{"formula": "Cu2MgSiSe3Te", "sg": "No. 8", "xc": "N12", "remark": "without LO-TO splitting", "highest phonon wavenumber at q = 0 (without LO–TO splitting) [cm^-1]": 402}
{"formula": "RhNiY", "sg": "No. 187", "xc": "HSE", "N(E) within ~0.2 eV of E_F [states/eV per atom]": 0.222, "avg. Fermi velocity v_F [10⁵ m/s]": 3.872, "VRH shear modulus G [GPa]": 41.28, "Young's modulus E in the Hill approximation [GPa]": 111.2, "c11 [GPa]": 216.5, "c12 [GPa]": 142.3}
{"formula": "Al4ZrSc", "sg": "No. 216", "xc": "r2SCAN+SOC", "formation energy [eV/atom]": -0.6}
{"formula": "Pd2YLaMg2Si4", "sg": "No. 21", "xc": "WC", "calculated bandgap energy [eV]": 0.0}
{"formula": "SnZn2S4", "sg": "No. 121", "xc": "SG4", "atomic volume [Å³ per atom]": 22}
{"formula": "Cu4PbBaO6", "sg": "No. 12", "xc": "SevenNet-0 (machine-learned potential)", "remark": "doubtful: the cell and its end members may not have kept one structure", "formation energy referenced to the Cmmm phases of BaCu2O3 and PbCu2O3 [meV atom⁻¹]": 5.389}
{"formula": "Pd3Se2", "sg": "No. 155", "case": "at a pressure of 5 GPa", "xc": "GGA-PBEsol", "lowest zone-center optical phonon frequency (negative if imaginary) [cm^-1]": 128.2}
{"formula": "FeCaO2", "sg": "No. 123", "xc": "HSE", "formation energy [eV/atom]": -2.2}
{"formula": "cadmium diarsenide (CdAs2)", "sg": "No. 96", "xc": "LDA", "calculated bandgap energy [eV]": 0.7, "experiment": "CdAs2 (I4122): band gap 1.0 eV (298 K)"}
{"formula": "AlIn3O6", "sg": "No. 146", "xc": "HSE", "atomic volume [Å³ per atom]": 11}
{"formula": "yttrium fluoroselenide (YSeF)", "sg": "No. 187", "xc": "GGA-PBEsol", "atomic volume [Å³ per atom]": 18, "experiment": "YSeF (Pnma): volume 21.28 Å³/atom (diffraction)"}
{"formula": "NaGeN", "sg": "P63mc", "xc": "GGA-PBEsol", "calculated minimum vertical band gap [eV]": 2.000}
{"formula": "Rh7Ti", "sg": "No. 225", "xc": "vdW-DF3-opt1", "bulk modulus B_0 [GPa]": 272}
{"formula": "magnesium selenide (MgSe)", "sg": "No. 8", "xc": "r2SCAN+D3(BJ)", "atomic volume [Å³ per atom]": 26}
{"formula": "KInGe", "sg": "P-6m2", "xc": "LDA", "N(E) within ~0.2 eV of E_F [states/eV per atom]": 0.105}
{"formula": "CdBaOTe", "sg": "No. 186", "xc": "GGA-PBEsol", "lowest zone-center optical phonon frequency (negative if imaginary) [cm^-1]": 34.01, "direction-averaged optical dielectric constant": 6.255, "mean κ_lat (T = 300 K) [W m⁻¹ K⁻¹]": 2.295, "in-plane (⊥ c) lattice thermal conductivity at room temperature [W m⁻¹ K⁻¹]": 2.823, "κ_L,c(300 K) [W m⁻¹ K⁻¹]": 1.239, "Tr(κ_L)/3 at room temperature with zero isotopic mass variance [W m⁻¹ K⁻¹]": 2.312}
{"formula": "NbTe2Br2", "sg": "No. 2", "xc": "r2SCAN+D3(BJ)", "atomic volume [Å³ per atom]": 29}
{"formula": "Ru5NbSi4", "sg": "No. 123", "xc": "HSE", "N(E) within ~0.2 eV of E_F [states/eV per atom]": 0.288, "VRH shear modulus G [GPa]": 89.13, "Young's modulus E in the Hill approximation [GPa]": 242.1, "c11 [GPa]": 541.7, "c12 [GPa]": 152.8, "c13 [GPa]": 176.2}
{"formula": "Cu3Ni2Ba", "sg": "No. 191", "xc": "LDA", "N(E) within ~0.2 eV of E_F [states/eV per atom]": 0.422}
{"formula": "AGSe (AgGaSe2)", "sg": "No. 31", "xc": "r²SCAN", "N(E) within ~0.2 eV of E_F [states/eV per atom]": 0.034, "E − E(I-42d) [meV atom⁻¹]": 88.94}
{"formula": "CsClF6", "sg": "No. 166", "xc": "GGA-PBEsol", "remark": "doubtful", "harmonic average of the effective mass of holes over crystal directions [m0]": 7.108}
{"formula": "Cd2AsI", "sg": "I-42d", "xc": "HSE", "lowest zone-center optical phonon frequency (negative if imaginary) [cm^-1]": 27.98}
{"formula": "In2GaP3", "sg": "I-4m2", "case": "at 1 GPa", "xc": "optB88-vdW", "calculated minimum vertical band gap [eV]": 0.599}
{"formula": "AgLi3Cl4", "sg": "No. 121", "xc": "r²SCAN", "remark": "doubtful", "harmonic average of the effective mass of holes over crystal directions [m0]": 2.731}